CrNb2Se4 (C2/m): calculated and measured properties

### Volume
| source | value | notes |
|---|---|---|
| r²SCAN | 19.91 Å³/atom | calculated |
| SevenNet-0 (machine-learned potential) | 19.64 Å³/atom | calculated |
| GFN1-xTB (tight binding) | 17.1 Å³/atom | calculated |
| GGA-PBE | 19.76 Å³/atom | calculated |
| r²SCAN+rVV10 | 19.6 Å³/atom | calculated |
| lab | 19.17 Å³/atom | diffraction |